Computed values

SrLaAgSeTe$_2$ (space group Cmcm) by GGA-PBEsol → lowest optical-branch frequency at the BZ center (negative for an imaginary mode) 40.37 cm⁻¹
YGaO2Se (space group P4mm) by GGA-PBEsol → heat of formation -2.32 eV atom⁻¹
TaCu$_2$In intermetallic (space group Fm$\bar{3}$m), in the unit cell of TaOs$_2$In by MACE-MPA-0 (machine-learned potential) (remark: without LO-TO splitting) → highest Γ-point phonon frequency 158 cm⁻¹
Pb$_3$Hf$_2$SnO$_9$ (lead hafnium tin oxide) (space group P3m1) by HSE06 → heat of formation -2.18 eV atom⁻¹
Pt3Mg2Cu (space group P-3m1) by MACE-MPA-0 (machine-learned potential) (remark: without LO-TO splitting) → highest Γ-point phonon frequency 298 cm⁻¹
HfTaC$_2$ (hafnium tantalum carbide) (space group P4/mmm) by GGA-PBEsol → DOS near E$_F$ (about ±0.2 eV) 0.266 states/eV per atom, avg. Fermi velocity v$_F$ 8.009 10⁵ m/s, shear modulus (VRH average) 216.0 GPa, polycrystalline Young's modulus (Hill) 522.8 GPa, C$_{11}$ 570.6 GPa, C$_{12}$ 202.9 GPa [lab value: HfTaC2 (alloy, Fm-3m): Young's modulus = 559.3 GPa]
LiCuSc$_2$Se$_4$ (lithium copper scandium selenide) (space group I$\bar{4}$2m) by sX-LDA → theoretical minimum vertical band gap 2.660 eV, hole effective mass m$_h$* harmonically averaged over directions 1.418 m0
KTlH$_2$Cl$_4$ (space group I422) by GGA-PBEsol → theoretical minimum vertical band gap 4.003 eV
TaNb3Sn2 (space group Amm2) by GGA-PBEsol → lowest optical-branch frequency at the BZ center (negative for an imaginary mode) 94.26 cm⁻¹
Au$_6$LiAg intermetallic (space group Cmmm) by PET-MAD-S 1.6 (machine-learned potential) → V/N 17.3 Å^3/atom
Mg$_2$ZrLi intermetallic (space group P4/mmm) by r²SCAN → ab-plane ρ × λ 9.879 10⁻¹⁶ Ω m², product of resistivity and electron mean free path along the c direction 19.35 10⁻¹⁶ Ω m²
CsRbSn$_2$O$_3$ (cesium rubidium tin oxide) (space group R$\bar{3}$m), P = 6 GPa by DD-r2SCANH → theoretical energy gap 1.79 eV